[GLLB-SC] Mo2SSe2Te in P3m1, +2% biaxial strain in the (0001) plane: computed minimum vertical band gap = 0.525 eV
[HSE06+D3] BiGaS in C2/m, -0.5% biaxial strain parallel to (100): computed minimum vertical band gap = 0.754 eV, E_strain = 0.301 meV per atom, ⟨σ_∥⟩ (tension positive) = -0.282 GPa
[evGW0@r2SCAN] Sr₃GeO in Pnma, +2.4% [010] uniaxial strain, lateral dimensions fixed (remark: doubtful: the k-mesh, or the interpolation on it, may be too coarse): computed minimum vertical band gap = 0.762 eV
[M08-SO] molybdic anhydride-II, uniaxially strained by -3% along [100]: computed minimum vertical band gap = 6.660 eV; vs experiment: MoO3 (orthorhombic alpha-MoO3, Pnma): smallest direct gap = 3.2 eV (nanostructure, diffuse reflectance spectroscopy)
[HSE06] Ba2ZnBi2 in Ibam, -1.2% uniaxial strain along [010]: computed minimum vertical band gap = 0.847 eV, E_strain = 1.124 meV per atom, stress along the uniaxial loading direction (positive for tension) = -0.722 GPa
[SCAN0] cadmium germanium nitride (CdGeN₂) in I4̄2d: computed minimum vertical band gap = 3.056 eV
[r²SCAN] InScCu₂O₄ in R3̄m: computed minimum vertical band gap = 1.352 eV
[LAK] SnCd₆O₈ in Fm3̄m, under 2 GPa: computed minimum vertical band gap = 0.834 eV
[HSE06] AgSeO3 in P21/m: computed minimum vertical band gap = 1.999 eV
[HSE06] BiLuH₂O₂S₂ in Pm, constrained to the YLuH₂O₂S₂ lattice: computed minimum vertical band gap = 2.911 eV
[HSE06] Zn₃MgSe₃Te in Imm2: computed minimum vertical band gap = 1.904 eV
[r2SCAN+D3(BJ)] C₂₈H₂₂O₂S₄ in P2₁/c, under 1 GPa: computed minimum vertical band gap = 1.358 eV